Calculated properties

formula	space group	system	lab value	theory	remark	result
vacancy-ordered double perovskite dicesium tin hexaiodide(111) surface	-	13.9 Å slab	-	revPBE+D3(BJ)	-	surface energy per unit area 0.19 J m-2
c-boron monoarsenide(110) surface	-	6.8 Å slab	-	PBEsol+D3	doubtful: it includes the strain energy of another functional's geometry	surface energy per unit area 1.97 J m-2
aluminium monoselenide	C2/m	2D sheet, thickness of 2 layers	-	HSE06@PBE	-	EA 3.23 eV
Co2NiSi6	P-3m1	Fe substituting for Co, 25% Fe	-	rSCAN	-	N(E) within ~0.4 eV of EF 0.292 states/eV per atom
rutile germanium(IV) oxide	P42/mnm	In_{Ge} center, dopant: In, 6.25%	-	DFT-PBEsol	-	cell parameter a 4.461 angstrom; cell length c 2.912 angstrom; average of the 6 shortest interatomic distances from the doping site 2.076 angstrom; lattice volume change on a per-atom basis 2.442 %
9R-zinc monosulfide(11-20) surface	-	3.8 Å slab	ZnS (phase not stated): ionisation energy 7.5 eV (photothreshold)	RPBE+U	-	valence band maximum below the vacuum level 6.43 eV
AgNiCuAl(110) surface	P4mm	6.2 Å slab	-	DFT-PBEsol	-	surface energy per unit area 1.51 J m-2
Zr8N8Cl6IBr	-	2D sheet	-	DFT-PBE	-	reciprocal of the direction-averaged inverse hole effective mass 0.479 m0
In2GaPAs2(010) surface	Cm	8.3 Å slab	-	DFT-PBEsol	-	EA 3.93 eV
Pb4TeSSe2(110) surface	P4mm	9.2 Å slab	-	DFT-PBE	-	EA 3.87 eV
Ga3Al2Sb5	Cm	neutral V_{Sb} center (site 3 of 5), simulation box of 30 atoms	Al0.4Ga0.6Sb (alloy, F-43m): band gap 1.16 eV (300 K, cast ingot, p-type 8.6e17 to 2.8e18 cm-3, optical)	LAK	-	theoretical max. energy gap near EF 0.423 eV; theoretical gap between the highest occupied and lowest unoccupied levels 0.000 eV
Ca3Cu2O4Cl2(101) surface	I4/mmm	11.4 Å slab	bulk Ca3Cu2O4Cl2 (I4/mmm): band gap 1.4 eV (single crystal, 77 K, scanning tunnelling spectroscopy)	DFT-r2SCAN	-	theoretical VBM–CBM gap 0.00 eV
lutetium orthotantalate	Pc	-	-	SevenNet-0 (machine-learned potential)	without LO-TO splitting	highest phonon wavenumber at q = 0 (without LO–TO splitting) 785 cm-1
HfPtSe2Te2	P3m1	neutral V_{Pt} center, simulation box of 24 atoms	-	rVV10	-	N(E) within ~0.4 eV of EF 0.477 states/eV per atom
Ni3Zn2Al(101) surface	P4/mmm	5.3 Å slab	-	DFT-PBE	-	WF 4.25 eV
palladium	-	-	-	AM05	doubtful: the average over energy may be far from the value at the Fermi level itself, and can even change the other way	N(E) within ~0.4 eV of EF 1.584 states/eV per atom
zinc-blende hafnium(IV) carbide(110) surface	-	14.1 Å slab	-	HSE06@PBE	-	EA 2.65 eV
SrCu2O3(100) surface	Cmmm	7.8 Å slab	-	DFT-PBEsol	-	valence band maximum below the vacuum level 4.27 eV
L10 NiFe	P4/mmm	-	volume 11.49 Å³/atom (diffraction)	MACE-MPA-0 (machine-learned potential)	-	V/N 11.4 Å³/atom
Ag3Al4(100) surface	C2/m	17.2 Å slab	-	WC	-	theoretical VBM–CBM gap 0.00 eV
BaCaMo2O8	I-4	-	-	DFT-r2SCAN	doubtful	reciprocal of the direction-averaged inverse hole effective mass 2.485 m0
Li2TaNbO6	R3	neutral V_{Li} center (site 1 of 2), 40-atom supercell, referenced to the pure elements	-	DFT-PBEsol	-	formation energy E_f 5.17 eV
InGaAlSb3	Pm	-	-	DFT-r2SCAN	-	theoretical VBM–CBM gap 0.56 eV
NiCu3(110) surface	Pmmm	8.3 Å slab	-	DFT-PBE	-	surface energy per unit area 1.48 J m-2